compound	space group	case	functional	remark	hole mass (harmonic mean over directions) [m_e]	measured
B1 RbF	-	under biaxial strain of -3% in the (110) plane	GLLB-SC	doubtful	2.518	-
2H-ZnS	-	-	PBE	-	0.445	hole mass 1.4 m_e (along c, top)
ScAlO3	R3m	-	PBE+D3(BJ)	-	1.171	-
NbK6AsSe8	R3	-	r²SCAN	-	1.307	-